First-principles data

| Compound | Symmetry | Case | Functional | Remark | Result | measured |
|---|---|---|---|---|---|---|
| rock-salt sodium hydride | - | - | r2SCAN+rVV10 | - | theoretical band gap 4.4 eV | - |
| B20 RuGe | P213 | - | revPBE | - | V/N 15 Å3/atom | - |
| yttrium nickel borocarbide | I4/mmm, tetragonal | - | vdW-DF-cx | - | V/N 11 Å3/atom | - |
| orthorhombic zinc silicon nitride | - | - | LAK | - | E_form -0.9 eV/atom | - |
| LiMgVO4 | Cmcm, orthorhombic | - | r²SCAN | - | theoretical band gap 3.8 eV | band gap = 3.43 eV (powder, UV-Vis diffuse reflectance) |
| Cs2HgSe2 | Pbam, orthorhombic | - | r²SCAN | - | E_form -1.0 eV/atom | - |
| B3 beryllium selenide | - | - | OFR2 | - | E_form -0.9 eV/atom | - |
| yttrium hexaboride | Pm-3m, cubic | - | rVV10 | - | B0 172 GPa | bulk modulus = 165.9 GPa (cubic CaB6-type, 300 K, synchrotron X-ray diffraction in diamond anvil cell) |
| BiVO2(SeO3)2 | P2_1/c, monoclinic | on the r2SCAN structure | B3LYP | it relaxed far from the starting structure | theoretical smallest direct gap 4.00 eV | - |
| rock-salt cesium fluoride | - | on the r2SCAN structure | PBE0 | - | theoretical band gap 8.0 eV | band gap = 9.9 eV |
| cuprous chromite | R-3m, rhombohedral | - | r²SCAN | - | elastic stiffness coefficient c33 498 GPa; elastic stiffness coefficient c44 32.3 GPa; elastic stiffness coefficient c66 76.8 GPa | C33 = 470 GPa (experimental value quoted from Aktas et al.) |
| BaAg2SnS4 | I222 | - | r²SCAN | - | theoretical smallest direct gap 1.30 eV | - |
| BaMn2P2 | I4/mmm, tetragonal | - | MS2 | - | lattice constant a 3.981 Å; c-axis length 13.021 Å | a = 4.037, c = 13.061 Å |
| Cs2Ba3(P2O7)2 | P2_12_12_1, orthorhombic | - | r2SCANh | - | theoretical smallest direct gap 6.40 eV | - |
| anti-ReO3 copper(I) nitride | - | - | B3LYP | without LO-TO splitting | highest-frequency Γ mode without LO–TO splitting 615 1/cm | Cu3N (cubic anti-ReO3, Pm-3m): highest zone-centre phonon = 629.1 cm⁻¹ (film, FTIR reflectivity and transmissivity) |
| BaMn2Sb2 | I4/mmm, tetragonal | - | PBE0 | - | V/N 29 Å3/atom | - |
| double perovskite strontium yttrium tantalate | - | - | RPBE | - | lattice constant a 5.895 Å; unit-cell parameter b 5.977 Å; c-axis length 10.225 Å; β 124.99 degrees | - |
| spinel zinc ferrite | Fd-3m, cubic | - | PBE+U | without LO-TO splitting | highest-frequency Γ mode without LO–TO splitting 612 1/cm | highest zone-centre phonon = 647 cm⁻¹ (spinel, 300 K, Raman spectroscopy) |
| orthorhombic dinickel silicide | - | - | MACE-MPA-0 (a learned potential that was trained on PBE), at its own relaxed structure and not DFT's | - | V/N 11 Å3/atom | volume = 10.87 Å³/atom (diffraction) |
| Pb2NbO2(SeO3)2Cl | P2_1, monoclinic | on the r2SCAN structure | PBE0 | - | theoretical smallest direct gap 4.50 eV | - |
| villiaumite (sodium fluoride) | - | - | r²SCAN | - | elastic stiffness coefficient c33 122 GPa; elastic stiffness coefficient c44 29.5 GPa; elastic stiffness coefficient c66 29.5 GPa | C44 = 28.2 GPa (single crystal) |
| A15 Mo3Ga | Pm-3n | - | revTPSS | - | lattice constant a 4.921 Å | a = 4.944 Å (A15) |
| K3NaSn3Se8 | P4/nbm | - | LAK | - | lattice constant a 8.286 Å; c-axis length 13.885 Å | - |
| Re2P | Pnma | - | revTPSS | - | elastic stiffness coefficient c33 554 GPa; elastic stiffness coefficient c44 237 GPa; elastic stiffness coefficient c66 194 GPa | - |
| Cu12Sb4S13 tetrahedrite | - | - | HSE06+D3 | - | V/N 18 Å3/atom | volume = 19.00 Å³/atom (295 K, diffraction) |
| LaRh | Cmcm, orthorhombic | - | GGA-PBEsol | - | V/N 23 Å3/atom | - |
| Bi2CdS4 | C2/m | on the r2SCAN+rVV10 structure | r2SCANh | - | theoretical band gap 2.1 eV | - |
| B2 ScPd | - | - | BEEF-vdW | - | E_form -0.9 eV/atom | formation enthalpy = -179 kJ/mol |
| β-Ga2Se3 | Cc | - | rVV10 | - | lattice constant a 6.796 Å; unit-cell parameter b 11.868 Å; c-axis length 6.795 Å; β 108.94 degrees | a = 6.66 Å (diffraction structure determination, on the paper's own axes) |
| rhombohedral TiF3 | R-3c | - | r2SCAN-L | - | V/N 14 Å3/atom | volume = 14.53 Å³/atom (diffraction) |
| Ba2TbNbO6 | I4/m | - | PBE+D3 | - | V/N 15 Å3/atom | volume = 15.19 Å³/atom (diffraction) |
| wolframite-type zinc tungstate | - | - | AM05, Reuss's bound, as under hydrostatic pressure | - | B0 142 GPa | bulk modulus = 145 GPa (wolframite, powder, high-pressure x-ray diffraction) |